First-principles data

K2C4N4IBr in C2/m was studied in PET-MAD-S 1.6 (machine-learned potential), where its volume equals 25.0 Å³ per atom. Within DFT (PBEsol), CuPd2Ta in P4/mmm, tetragonal is found to have a volume of 14.4 Å³ per atom. SnBa4Ge3O12 in P1, triclinic was studied in DFT (PBEsol), where its volume equals 17.0 Å³ per atom. Within r2SCAN meta-GGA, Ba2Si3O8 in P21/c is found to have a volume of 15.7 Å³ per atom. When it is measured, the volume is 15.64 Å³/atom (diffraction). Mn2Cu2Rb2TeS3 in C2, monoclinic was studied in HSE06 hybrid DFT (remark: not the ground state), where its volume equals 24.5 Å³ per atom. Within r2SCAN meta-GGA, La5PSb4 in I4/mmm, tetragonal is found to have a volume of 33.9 Å³ per atom. Within rVV10, CoMg2In2 in P4/mmm is found to have a volume of 24.1 Å³ per atom. Cu6Pd2Au3Pt in I4mm, tetragonal was studied in EAM (force field) (remark: doubtful: it relaxed to a cell whose proportions differ from the given one's by over 8%), where its volume equals 13.8 Å³ per atom. CdIn2GeN4 in I-42m was studied in vdW-DF2, where its volume equals 15.8 Å³ per atom. SrH4N2 in I41/amd, tetragonal was studied in HSE06 hybrid DFT, where its volume equals 11.9 Å³ per atom. In the lab, SrH4N2 (I41/amd) shows a volume of 11.58 Å³/atom (diffraction). Within PET-MAD-S 1.6 (machine-learned potential), Ga6Y2As7N in Amm2, orthorhombic is found to have a volume of 21.9 Å³ per atom. Sc5GeTe5 in C2/m was studied in r2SCAN meta-GGA, where its volume equals 26.6 Å³ per atom. Within HISS, Ti5V3N2 in I4/mmm is found to have a volume of 13.2 Å³ per atom. In2Ge2O7 in Fd-3m, cubic was studied in MACE-MPA-0 (machine-learned potential), where its volume equals 10.9 Å³ per atom. When In2Ge2O7 (C2/m) is measured, the volume is 12.73 Å³/atom (300 K, diffraction). Within HSE06 hybrid DFT, Cu3Au-type PbPt3 is found to have a volume of 17.0 Å³ per atom. In experiments on it, the volume is 16.71 Å³/atom (diffraction). OsSbTe in P21/c, monoclinic was studied in PET-MAD-S 1.6 (machine-learned potential), where its volume equals 22.6 Å³ per atom.